{"compound": "BiCa4Te2Br", "space_group": "I4/mmm", "method": "r²SCAN", "static k value": 13.4}
{"compound": "Rb2H2SSe", "space_group": "Pm", "method": "GGA-PBEsol", "static k value": 6.7}
{"compound": "SrSiF6", "space_group": "R-3", "method": "r²SCAN", "static k value": 4.1}
{"compound": "Cd3Be2STe4", "space_group": "Imm2", "method": "GGA-PBEsol", "remark": "doubtful", "static k value": 11.3}
{"compound": "Fr3Cs3H2Cl4", "space_group": "C2/m", "method": "GGA-PBEsol", "static k value": 7.4}
{"compound": "Ba2CN2BrI", "space_group": "Cm", "system": "at 6 GPa", "method": "GGA-PBEsol", "static k value": 7.8}
{"compound": "K2O", "space_group": "Pnma", "method": "r2SCAN+D4", "static k value": 10.8, "measured": "K2O (Fm-3m): static permittivity 16 (at 450 MHz)"}
{"compound": "Pt2Cs4S2TeSe", "space_group": "Cm", "system": "at 8 GPa", "method": "GGA-PBEsol", "remark": "doubtful", "static k value": 9.8}
{"compound": "LuSeF", "space_group": "Cmcm", "method": "GGA-PBEsol", "static k value": 13.5}
{"compound": "CsNa2As", "space_group": "Fm-3m", "method": "SOGGA", "remark": "doubtful", "static k value": 31.9}
{"compound": "HfRb2F6", "space_group": "P-3m1", "method": "r²SCAN", "static k value": 7.6}
{"compound": "GaCu2BS4", "space_group": "I-4", "method": "GGA-PBEsol", "static k value": 10.5}
{"compound": "AgScSrSe3", "space_group": "Cmcm", "method": "GGA-PBEsol", "remark": "doubtful", "static k value": 26.2}
{"compound": "PdLiKCl6", "space_group": "P312", "method": "r²SCAN", "static k value": 5.8}
{"compound": "post-perovskite SnCaO3", "system": "-2% uniaxial deformation along [100]", "method": "GGA-PBEsol", "static k value": 13.3, "measured": "unstrained SnCaO3 (Pnma): static permittivity 14 (ceramic)"}
{"compound": "In2GaAl2N5", "space_group": "I-4m2", "method": "GGA-PBEsol", "remark": "doubtful", "static k value": 11.2}
{"compound": "BaAuSi2P3", "space_group": "P21/m", "method": "r²SCAN", "static k value": 15.0}
{"compound": "HfSeH2", "space_group": "R3m", "method": "GGA-PBEsol", "remark": "doubtful", "static k value": 39.6}
{"compound": "Cu2CsCl2I", "space_group": "P2_1/m", "method": "GGA-PBEsol", "static k value": 6.9}
{"compound": "cubic perovskite MgCsCl3", "space_group": "Pm-3m", "system": "at 1 GPa", "method": "r²SCAN", "static k value": 7.5}
{"compound": "LuF3", "space_group": "P-3m1", "method": "r²SCAN", "static k value": 10.2, "measured": "LuF3 (Pnma): static permittivity 16.11 (along c, 295 K, polarized infrared reflectance)"}
{"compound": "GaAl4N5", "space_group": "I4/m", "method": "GGA-PBEsol", "static k value": 22.1}
{"compound": "La4Ba3O9", "space_group": "R3", "method": "r²SCAN", "static k value": 28.9}
{"compound": "SnZnNa2SeS3", "space_group": "Cm", "method": "GGA-PBEsol", "remark": "doubtful", "static k value": 7.8}
{"compound": "HfTiSi2S8", "space_group": "I-4m2", "system": "-2.25% uniaxial strain along [100], other dimensions held", "method": "GGA-PBEsol", "remark": "doubtful", "static k value": 18.4}
{"compound": "CdSrCs2Cl6", "space_group": "Fm-3m", "system": "biaxially strained by -0.8% in the (110) plane", "method": "r2SCAN+D4", "static k value": 9.9}
{"compound": "RaNa4P2", "space_group": "R-3m", "method": "GGA-PBEsol", "remark": "doubtful", "static k value": 23.0}
{"compound": "CdFrCl3", "space_group": "Pm-3m", "system": "[110]–[001] shear strain: +2.25%", "method": "GGA-PBEsol", "static k value": 11.5}
{"compound": "CsSbTe2", "space_group": "R3m", "method": "GGA-PBEsol", "remark": "doubtful", "static k value": 34.0}
{"compound": "InAgC4N4", "space_group": "P-43m", "method": "LDA", "static k value": 3.1}
{"compound": "CsAcTeSe", "space_group": "R3m", "system": "-0.5% uniaxial strain along [11-20]", "method": "GGA-PBEsol", "static k value": 12.1}
{"compound": "BaB2GeO6", "space_group": "R-3", "system": "+1.5% uniaxial strain along [0001]", "method": "r²SCAN", "static k value": 9.8}